First-principles data

According to r2SCAN+rVV10, CsPrHgTe3 (Cmcm) has a volume of 38.3 Å³/atom. According to r2SCAN, V₃Se (#121) has a volume of 13.6 Å³/atom. According to r2SCAN, BaCu₂Ge (#59) has a volume of 21.7 Å³/atom. At the r2SCAN level, Sr₂GeO₄ (#139) shows a volume of 13.0 Å³/atom. According to r2SCAN, C15 YRh₂ has a volume of 17.6 Å³/atom. In experiments on YRh2 (Fd-3m), the volume is 17.56 Å³/atom (diffraction). According to r2SCAN+U, Ni₄TiGeO₈ (#160) has a volume of 10.3 Å³/atom. At the r2SCAN level, Cd₂SnSiN₄ (#31) shows a volume of 13.6 Å³/atom. According to r2SCAN+rVV10, GaAlTe₂ (#187) has a volume of 30.8 Å³/atom. At the r2SCAN level, Fe₁₅GaGe₄ (#166) shows a volume of 11.9 Å³/atom. At the r2SCAN level, La₄N₃H (#65) shows a volume of 18.4 Å³/atom. At the MS2 level, L12 Pt3Sn (Pm-3m) shows a volume of 16.1 Å³/atom. Experiment gives Pt3Sn (Pm-3m) a volume of 16.00 Å³/atom (diffraction). At the r2SCAN level, LiCa₃Ni (#11) shows a volume of 30.2 Å³/atom. According to B3LYP, rock-salt ZnO (Fm-3m) has a volume of 10.1 Å³/atom. Experiment gives ZnO (P63mc) a volume of 11.80 Å³/atom (diffraction). At the r2SCANh level, Ga₂BiP (#122) shows a volume of 25.1 Å³/atom. According to r2SCAN+rVV10, CaPb₃Te₄ (#166) has a volume of 33.8 Å³/atom. At the r2SCAN level, Mn₆CoOs (#65) shows a volume of 13.4 Å³/atom.